Calculations on SiO<sub>2</sub> (P4<sub>2</sub>/n) with r2SCAN yield a formation energy of -2.90 eV/atom. Measurements on SiO2 (P3221) find a formation enthalpy of -910.6 kJ/mol (298.15 K, CODATA key value).

With r2SCAN, we obtain for Zn<sub>5</sub>Pd<sub>6</sub> (I4/mmm) a formation energy of -0.56 eV/atom.